Calculated properties

[DFT (PBEsol)] zinc blende SiGe, (110) facet, 7.8 Å film, hydrogen-capped: theoretical smallest direct gap = 1.142 eV
[DFT (LDA)] InGaAs2 (Cm), (010) facet, 10.5 Å film: theoretical smallest direct gap = 0.615 eV [experiment: bulk Ga0.5In0.5As (alloy, F-43m): band gap 0.75 eV]
[DFT (r2SCAN)] wurtzite AlAs (P6_3mc), (10-10) facet, 7.0 Å film: theoretical smallest direct gap = 2.208 eV [experiment: bulk AlAs (zincblende, F-43m): smallest direct gap 3.03 eV (300 K, excitonic gap, photoluminescence)]
[SCAN] BaH2 (Pnma): theoretical smallest direct gap = 3.836 eV
[RPBE] monoclinic Ga2O3, (100) facet, 6.0 Å film: theoretical smallest direct gap = 2.362 eV [experiment: bulk Ga2O3 (β, C2/m): smallest direct gap 4.9 eV (ARPES)]
[DFT (LDA)] rutile TiO2, (100) facet, 9.3 Å film: theoretical smallest direct gap = 2.325 eV [experiment: bulk TiO2 (rutile, P42/mnm): smallest direct gap 3.2 eV]
[DFT (r2SCAN)] β-Si3N4: theoretical smallest direct gap = 5.235 eV [experiment: Si3N4 (γ, spinel, Fd-3m): band gap 5.05 eV (direct)]
[PBEsol0] In2SbAs (P-4m2), (100) facet, 20.4 Å film: theoretical smallest direct gap = 1.118 eV [experiment: InAs0.50Sb0.50 (alloy, zinc blende, F-43m): band gap 0.11 eV (film, 5 K, magneto-infrared transmission)]
[DFT (PBE)] Rb2SnF6 (P-3m1), (10-10) surface, 21.4 Å film: theoretical smallest direct gap = 5.152 eV
[rev-vdW-DF2] HfSSe (P2/m), 2D sheet, 1 layer: theoretical smallest direct gap = 0.687 eV
[HSE06@PBE] Y2O3 (R-3c), (0001) surface, 5.1 Å film: theoretical smallest direct gap = 3.847 eV [experiment: bulk Y2O3 (Ia-3): band gap 5.6 eV (approximate)]
[HSE06@PBE] wurtzite ZnS (P6_3mc), (10-10) facet, 6.7 Å film: theoretical smallest direct gap = 3.464 eV [experiment: bulk ZnS (2H, P63mc): band gap 3.91 eV (2 K, gap at Gamma)]